Computed values

1. full-Heusler MnCo2Sn, uniaxial strain ε = -1.5% along [110]: PBEsol volume 12.8 Å³ per atom [experimental value: unstrained MnCo2Sn (Fm-3m): volume 13.57 Å³/atom (diffraction)]
2. Pd3S2 (R32, no. 155): r²SCAN-L volume 17.6 Å³ per atom
3. CaRuCoSi2 (I-4m2, no. 119): LDA volume 15.3 Å³ per atom
4. LaIrSi (P4/nmm, no. 129): PBEsol volume 20.6 Å³ per atom [experimental value: LaIrSi (P213): volume 21.47 Å³/atom (diffraction)]